Sr2SnO4 (strontium orthostannate) (space group No. 138); HISS; theoretical widest gap in the density of states around EF 5.553 eV; theoretical highest occupied to lowest unoccupied eigenvalue gap 5.553 eV; vs observed: Sr2SnO4 (Cmce): optical gap = 4.6 eV (roughly, at an unstated temperature, by optical absorption)
Mo1 S2 Te6 W3 (space group No. 25); HSE06; theoretical widest gap in the density of states around EF 0.690 eV; theoretical highest occupied to lowest unoccupied eigenvalue gap 0.690 eV
langasite-type La3Ga5SnO14, Al replacing Ga (AlGa) (site 2 of 2), site fraction 1/10; TPSSh; theoretical widest gap in the density of states around EF 4.648 eV; theoretical highest occupied to lowest unoccupied eigenvalue gap 4.648 eV; vs observed: undoped La3Ga5SnO14 (P321): band gap = 4.6 eV (UV-vis absorption edge)
SnSSe (space group C2), neutral Se-on-S antisite, 36-atom cell; HSE06; theoretical widest gap in the density of states around EF 2.309 eV; theoretical highest occupied to lowest unoccupied eigenvalue gap 2.309 eV; vs observed: SnSSe (alloy, P-3m1): band gap = 1.59 eV (nanostructure, diffuse reflectance)
As3 Ga2 In1 (space group No. 25); PBE0; theoretical widest gap in the density of states around EF 1.491 eV; theoretical highest occupied to lowest unoccupied eigenvalue gap 1.491 eV
KAuCl4 (space group P21/c), Ge substituting for Au (site 1 of 2), 1 in 4; HSE06; theoretical widest gap in the density of states around EF 2.005 eV; theoretical highest occupied to lowest unoccupied eigenvalue gap 1.657 eV; net spin magnetization integrated over the cell 1 Bohr magnetons; max. atomic spin moment ms 0.461 Bohr magnetons
Ga1 In5 P4 Sb2 (space group No. 21); HSE06; theoretical widest gap in the density of states around EF 0.689 eV; theoretical highest occupied to lowest unoccupied eigenvalue gap 0.689 eV
Ag2 I6 Te1, Sb replacing Te (SbTe) in a sheet, site fraction 1/4; HSE06; theoretical widest gap in the density of states around EF 2.157 eV; theoretical highest occupied to lowest unoccupied eigenvalue gap 0.000 eV